{"formula": "HfSSe", "sg": "P3m1", "case": "Cl at the Se position, 1 out of 9", "xc": "r²SCAN+D3(BJ)", "lattice parameter a [Å]": 3.661, "cell length c [Å]": 6.053, "average distance from the dopant site to its 3 nearest neighbors [Å]": 2.674, "per-atom volume change ΔV/V0 [%]": -0.816}
{"formula": "GeBi₂Te₄", "sg": "R3m", "case": "freestanding sheet, 1 monolayer", "xc": "DFT-LDA", "remark": "doubtful", "EA [eV]": 4.98}
{"formula": "HfZrSnSe₆", "case": "freestanding sheet", "xc": "DFT (PBEsol)", "ionization energy [eV]": 5.73}
{"formula": "Th₂Al", "case": "thin film exposing the (101) face, ≈9 Å thick, Al → Ga substitution at the outermost Al sites", "xc": "DFT (PBEsol)", "theoretical energy band gap [eV]": 0.00}
{"formula": "CrSBr", "case": "freestanding sheet", "xc": "r2SCAN meta-GGA", "ionization energy [eV]": 6.59}
{"formula": "HfZrTi2O8", "sg": "C222", "xc": "DFT (PBE)", "mean high-frequency relative permittivity": 5.489}
{"formula": "Sn2SiGe7C10", "sg": "C2", "xc": "r2SCAN meta-GGA", "mh* (harmonic average over directions) [m₀]": 0.362, "ΔE_mix vs. I4̄m2 SnSi₄C₅ and I4̄m2 SnGe₄C₅ [meV per atom]": 2.516}
{"formula": "HfO2", "sg": "P42/nmc", "case": "(100) surface, 16.0 Å film", "xc": "DFT (PBE)", "ionization energy [eV]": 5.47}
{"formula": "4H-CdI₂", "case": "freestanding sheet, 1 monolayer", "xc": "r²SCAN+D4", "ionization energy [eV]": 6.64}
{"formula": "Si₂CO₆", "sg": "C2", "case": "neutral Si vacancy defect, 36-atom simulation cell, with respect to the elemental phases", "xc": "PET-OMat-S (machine-learned potential)", "ΔEf [eV]": 14.19}
{"formula": "Mg₂AgZn", "sg": "Fm3̄m", "case": "neutral Mg antisite on the Zn site, 32 atoms/cell", "xc": "PBE+D3(BJ)", "average DOS within approximately ±0.4 eV of the Fermi level [states/eV per atom]": 0.282}
{"formula": "ordered Ga₀.₂₅Al₀.₇₅P₀.₂₅As₀.₇₅", "sg": "Pm", "xc": "r2SCAN meta-GGA", "atomic volume [Å^3/atom]": 22.2}
{"formula": "Be₃ZnO₃Se", "sg": "Pm", "case": "neutral Zn interstitial, 32-atom simulation cell, with respect to the elemental phases", "xc": "RPBE", "remark": "doubtful: it includes the strain energy of another functional's geometry", "ΔEf [eV]": 2.94}
{"formula": "AgBP2S6", "sg": "C2", "case": "sheet, 1 layer", "xc": "r²SCAN+rVV10", "EA [eV]": 4.38}
{"formula": "rock-salt SiC (001)", "case": "16.2 Å thin film", "xc": "PW91", "average DOS within approximately ±0.2 eV of the Fermi level [states/eV per atom]": 0.218}
{"formula": "Na5Li3O4", "sg": "P-43m", "xc": "DFT (PBEsol)", "atomic volume [Å^3/atom]": 12.2}
{"formula": "B2 MnZn", "sg": "Pm3̄m", "case": "Cd at the Zn position, 1 out of 16", "xc": "optB86b-vdW", "remark": "doubtful: it includes the strain energy of another functional's geometry", "ΔE_sub [eV]": 0.78}
{"formula": "HfTaC2", "sg": "P4/mmm", "case": "(110) surface, 9.0 Å film", "xc": "optB88-vdW", "theoretical energy band gap [eV]": 0.00}
{"formula": "ordered MnSi₀.₅Ge₀.₅ (100)", "sg": "P2₁", "case": "9.2 Å thin film", "xc": "DFT-LDA", "theoretical energy band gap [eV]": 0.00}
{"formula": "K₂ZrO₃", "sg": "Pnma", "xc": "r2SCAN meta-GGA", "lattice parameter a [Å]": 5.884, "b-axis length [Å]": 10.45, "cell length c [Å]": 6.956, "experiment": "a = 5.93, b = 10.48, c = 7.03 Å (diffraction, on the paper's own axes)"}
{"formula": "ZnIn2S4", "case": "neutral S vacancy (next to 3 In and 1 Zn) in a sheet, 28-atom cell", "xc": "DFT (PBE)", "remark": "doubtful", "EA [eV]": 5.22}
{"formula": "α-Sr₂CrO₄", "sg": "I4/mmm", "xc": "DFT (PBEsol)", "net magnetization [Bohr magnetons per atom]": 0.28}
{"formula": "Ni3S2", "sg": "R32", "case": "(0001) surface, 4.7 Å film", "xc": "PET-MAD-S 1.6 (machine-learned potential)", "specific surface energy [J m⁻²]": 1.38}
{"formula": "SrRuO₃", "sg": "Imma", "case": "Cl at the O position (4-fold site), 16.7% Cl substitution", "xc": "SCAN", "average DOS within approximately ±0.4 eV of the Fermi level [states/eV per atom]": 0.731, "total magnetic moment per cell [Bohr magnetons]": 0.000, "maximum atom-resolved spin moment [Bohr magnetons]": 0.000}
{"formula": "ordered HgSe₀.₈Te₀.₂", "sg": "I4̄m2", "xc": "Stillinger-Weber (force field)", "Voigt–Reuss–Hill shear modulus [GPa]": 17.22, "VRH Young's modulus [GPa]": 46.23, "c11 [GPa]": 72.14, "c12 [GPa]": 32.71, "c13 [GPa]": 40.80, "c33 [GPa]": 67.12}
{"formula": "ordered AlP₀.₇₅As₀.₂₅ (010)", "sg": "Cm", "case": "9.8 Å thin film", "xc": "SCAN", "ionization energy [eV]": 5.89}
{"formula": "ordered Sn₀.₂₅Si₀.₇₅C (112̄0)", "sg": "R3m", "case": "6.4 Å thin film", "xc": "DFT (PBE)", "nearest-neighbor distance averaged over all atoms [Å]": 1.860, "separation of the film's two opposite outermost atomic planes [Å]": 5.596, "shortest interatomic contact [Å]": 1.783}
{"formula": "Fe₂Co₄Ni", "case": "thin film exposing the (100) face, about 10 Å thick, orientation given in the ordered crystal's axes, with manganese in place of the outermost cobalt", "xc": "r2SCAN meta-GGA", "net magnetization [Bohr magnetons per atom]": 2.26}
{"formula": "InGa₂As₃ (010)", "sg": "Imm2", "case": "18.7 Å thin film", "xc": "SevenNet-0 (machine-learned potential)", "specific surface energy [J m⁻²]": 0.47}
{"formula": "BiSb₃Se₃Te₃", "sg": "Cm", "case": "freestanding sheet, 1 monolayer", "xc": "PBE+D3", "remark": "doubtful", "EA [eV]": 4.90}
{"formula": "ZnSn₃Te₄", "sg": "Pm3̄m", "xc": "PET-MAD-S 1.6 (machine-learned potential)", "atomic volume [Å^3/atom]": 30.3}
{"formula": "CsRbI2", "sg": "R-3m", "case": "(11-20) surface, 10.8 Å film", "xc": "revPBE", "EA [eV]": 0.93}